DFT results

With LC-ωPBE, we obtain for CaMgS2 (P4/mmm) (+1.2% biaxial strain in the (001) plane) a calculated minimum direct energy gap of 8.201 eV.
With r2SCAN, we obtain for Cd3Hg2ZnS6 (P3m1) a volume per atom of 24.6 Å³ per atom.
Calculations on TeSe2 (C2) with HSE06+D3 yield a min. Se–1NN distance of 2.380 Å and a d_max from Se to its first coordination shell of 2.563 Å.
With PBEsol, we obtain for Ga4AlAs3N2 (C2) (at 12 GPa) a volume per atom of 15.5 Å³ per atom.
With HISS, we obtain for wurtzite ZnSe (P63mc) (-1.5% biaxial strain in the (10-10) plane) a calculated minimum direct energy gap of 2.957 eV. When ZnSe (P63mc) is measured, the band gap is 2.87 eV (at 15 K, by transmission spectroscopy, on a single crystal).
With HISS, we obtain for Zn2Al (C2/m) (on the lattice of Au2Al) (remark: doubtful: it relaxed to a cell whose proportions differ from the given one's by over 8%) an electronic DOS in a window of about ±0.2 eV centered on the Fermi energy of 0.288 states/eV per atom.
Calculations on BaZrN2 (I-42d) with PBEsol yield a directional harmonic mean hole mass ⟨1/m_h*⟩⁻¹ of 0.883 m_e, a polycrystalline shear modulus in the Voigt-Reuss-Hill approximation of 27.93 GPa, a Hill-averaged Young's modulus of 75.56 GPa, an elastic stiffness coefficient c11 of 182.2 GPa and an elastic stiffness coefficient c12 of 67.57 GPa.
With HSE06+BSE, we obtain for wurtzite AlP (at 1 GPa) a n(589 nm) with excitonic effects of 3.111. When AlP (zincblende, F-43m) at ambient pressure is measured, the refractive index is 3 (300 K).
Calculations on Co2GaGe2 (P-3m1) with PBEsol yield an enthalpy of formation of -0.28 eV atom⁻¹.
With PBEsol+SOC, we obtain for ZrNbVN3 (P6_322) a net spin moment of 0.08 μ_B/atom.
Calculations on Ge5S3Te2 (C2/m) with SevenNet-l3i5 (machine-learned potential) (remark: without LO-TO splitting) yield a highest phonon wavenumber at q = 0 (without LO–TO splitting) of 209 1/cm.
Calculations on CaMgSeS (Amm2) (-1.2% uniaxial strain along [010]) with HSE06 yield an a of 5.662 Å, a lattice parameter b of 4.123 Å, a c-axis length of 16.31 Å, a density of 3.060 g cm⁻³, an avg. NN distance r_NN of 2.585 Å and a min. Ca–1NN distance of 2.740 Å.
With PBEsol, we obtain for Ba2CoGa (R3m) (+0.5% uniaxial strain along [11-20]) (remark: without LO-TO splitting) a highest phonon wavenumber at q = 0 (without LO–TO splitting) of 200 1/cm.
With HSE06, we obtain for CuO (P42/mmc) (-2.4% uniaxial strain along [100], other dimensions held) a calculated bandgap energy of 0.00 eV.
Calculations on Pb4SSe2Te (P2/m) (+0.8% biaxial strain in the (001) plane) with HISS+SOC yield a volume per atom of 29.3 Å³ per atom.
Calculations on BaGaBi (P3m1) with r2SCAN yield an elastic stiffness coefficient c33 of 47.37 GPa, an elastic stiffness coefficient c44 of 27.69 GPa, an isotropic Poisson ratio (VRH) of 0.268, a polycrystalline longitudinal elastic wave velocity v_l of 2.988 km/s, a transverse sound velocity v_t of the polycrystalline aggregate of 1.681 km/s and an elastic-constant Debye temperature T_D of 171.9 K.